First-principles data

| Crystal | Space group | Case | Method | Remark | est. first 4f-to-5d transition energy of Ce(III) in absorption [eV] |
|---|---|---|---|---|---|
| Ba2CaO2Br2 | I4/mmm | - | r2SCAN+U ΔSCF, scaled to measurement | - | 2.48 |
| ordered Na0.5Li0.5CaLuSiO4F2 | I41/acd | - | PBEsol ΔSCF, scaled to measurement | - | 3.19 |
| NaY3SiS7 | P63 | - | PBEsol ΔSCF, scaled to measurement | - | 2.80 |
| KBaLaSiO5 | Ima2 | - | r2SCAN+U ΔSCF, scaled to measurement | - | 2.96 |
| Ba3Si2O5Br4 | P4212 | site: Ba1 | PBEsol ΔSCF, scaled to measurement | in a strongly distorted host | 3.88 |
| CaMgW2O8 | P21/c | - | r2SCAN+U ΔSCF, scaled to measurement | - | 3.66 |
| rhombohedral Ca3SiO5 | - | - | r2SCAN+U ΔSCF, scaled to measurement | - | 3.00 |
| BaYHO2 | Imma | - | r2SCAN+U ΔSCF, scaled to measurement | - | 2.03 |